crystal; symmetry; theory; remark; result; measured
Ge2TeS2; Cc; r²SCAN+rVV10; -; electron band mass 1.00 m0; -
Ta2NiZn3; P63/mmc; r2SCAN; -; "reflectivity (450 nm) 49 %; reflectivity (550 nm) 50 %; reflectivity (633 nm) 55 %; reflectivity (650 nm) 55 %"; -
tetragonal CeCuGa₃; I4mm; r2SCAN; -; average volume per atom 18.6 Å3/atom; volume = 18.84 Å³/atom (293 K, diffraction)
Ag3Au2Zn3; Pmmm; r2SCAN; -; "free-carrier plasma energy without interband screening 8.61 eV; lowest principal unscreened plasma frequency 8.53 eV; localised surface plasmon Q factor (−ε1/ε2) for 633 nm light 1.9; solar absorptance at zero transmittance 15 %; luminous transmittance T_lum for a 10 nm thin film 32 %; spectral width of the hyperbolic regime 0.00 eV"; -
monoclinic Zn₃GeF₈; Cm; r2SCAN; -; "minimum germanium–fluorine bond distance d_min 1.82 angstrom; minimum zinc–fluorine bond distance d_min 1.85 angstrom"; -
RhAg2Zn5; I4/mmm; r2SCAN; -; "PDOS(EF) of rhodium 4d orbitals per eV per atom of Rh 0.47; PDOS(EF) of silver 4d orbitals per eV per atom of Ag 0.032; PDOS(EF) of zinc 3d orbitals per eV per atom of Zn 0.006"; -
triclinic C₈H₆N₄; P1̄; r²SCAN+rVV10; -; "average Bader volume per C atom 10.0 Å3; average Bader volume per H atom 6.0 Å3; average Bader volume per N atom 15.1 Å3"; -
hexagonal LaNdH₂I₄; P6̄m2; HSE06; 4f levels left out; calculated band gap 3.76 eV; -
monoclinic Ag₂AuTe₂; C2/m; r²SCAN+rVV10; -; "Vzz at the Ag nucleus -8.23 ×10²¹ V/m²; EFG asymmetry parameter η at the Ag site 0.08; Vzz at the Te nucleus -25.4 ×10²¹ V/m²; EFG asymmetry parameter η at the Te site 0.03"; -
Fe7Ni5; Cmmm; r2SCAN; -; "modulus of rigidity (G) 63.3 GPa; modulus of elasticity in tension 171 GPa; ν 0.35; ρ_calc 8.29 g/cc; incompressibility K 185 GPa; universal elastic anisotropy (AU) 3.4"; -
CsMgAcF6; Imma; r2SCAN; -; "electron effective mass along the a axis 0.48 m0; electron effective mass me* along the b direction 0.52 m0; electron m* (∥ c) 0.53 m0"; -
cubic Li₆GeI₈; Fm3̄m; r²SCAN+rVV10; -; "minimum germanium–iodine bond distance d_min 2.99 angstrom; minimum lithium–iodine bond distance d_min 2.99 angstrom"; -
Cs2CaZn2S4; C2/m; r²SCAN+rVV10; -; "E above hull 9 meV per atom; cohesive energy 3.66 eV atom⁻¹; ρ_calc 4.00 g/cc"; -
orthorhombic Mn₂CoGa; Imm2; r2SCAN; -; "elastic constant C11 167 GPa; elastic constant C12 94.9 GPa; elastic constant C13 99.2 GPa; elastic constant C22 243 GPa; elastic constant C23 6.1 GPa; elastic constant C33 231 GPa"; -
monoclinic Sr₄PSe₂Br; P2/m; r²SCAN+SOC; -; "spin-orbit-induced spin splitting in the valence band 0.00 meV; valence-band spin-splitting constant 0.00 eV Å; spin splitting of the conduction band 0.00 meV; spin-splitting parameter α of the conduction band 0.00 eV Å"; -
tetragonal Hf₃Mn₂Zn; P4/mmm; r2SCAN; -; density of states at the Fermi level 1.05 per eV per atom; -